[GGA-PBEsol] ZrTi₂VSi₄ (space group Pmmm), under an applied pressure of 10 GPa: calculated E_gap = 0.0 eV
[revTPSS] CaSnPbCl₆ (space group P312), under biaxial strain of +1.2% in the (0001) plane: calculated E_gap = 3.0 eV
[r²SCAN+rVV10] SnSSe, two-dimensional structure: calculated E_gap = 1.2 eV
[r²SCAN] MgTiCo₆C₂ (space group P4/mmm), +2% [100] uniaxial strain, lateral dimensions fixed: calculated E_gap = 0.0 eV
[GW (G₀W₀@LDA)] B1 magnesium monoxide, +2% strain applied along the [111] axis: calculated E_gap = 7.3 eV; vs lab value: unstrained MgO (rocksalt, Fm-3m): band gap = 7.5 eV (direct)
[HSE06@PBE] ordered In₀.₂₅Ga₀.₂₅Al₀.₅N (space group P6̄m2), under an applied pressure of 2 GPa: calculated E_gap = 2.6 eV
[GGA-PBEsol] L10 PdFe, ferromagnetic (001) sheets with alternating magnetization: calculated E_gap = 0.0 eV
[GW (G₀W₀@PBE)] InGa3Se4 (space group P3m1), -1.5% biaxial strain in the (0001) plane: calculated E_gap = 1.7 eV
[HSE06+D3(BJ)-ATM] hexagonal barium metatitanate (space group P6₃/mmc): calculated E_gap = 3.3 eV; vs lab value: BaTiO3 (P4mm): band gap = 3.2 eV
[DFT-LDA] Ti₂HfO₅ (space group Cm): calculated E_gap = 0.0 eV
[r²SCAN0] ordered LiTa₀.₅Nb₀.₅O₃ (space group Amm2): calculated E_gap = 6.1 eV
[HSE06@PBE] ordered InP₀.₅As₀.₅ (space group Cm): calculated E_gap = 0.8 eV
[GGA-PBE] MgHg₂SeTe₂ (space group P3m1): calculated E_gap = 0.0 eV
[GGA-PBE] ordered Sc₀.₆Al₀.₄N (space group R3̄m), under biaxial strain of -1.2% in the (0001) plane: calculated E_gap = 0.5 eV
[HSE06+D3(BJ)] rhombohedral lanthanum aluminium oxide (space group R3̄c): calculated E_gap = 5.5 eV; vs lab value: band gap = 5.6 eV (single crystal, optical measurement)
[AM05] beta-GaAlO₃, under biaxial strain of -3% in the (001) plane: calculated E_gap = 3.5 eV; vs lab value: GaAlO3 (alloy, R-3c): band gap = 6.45 eV (film, XPS energy-loss onset)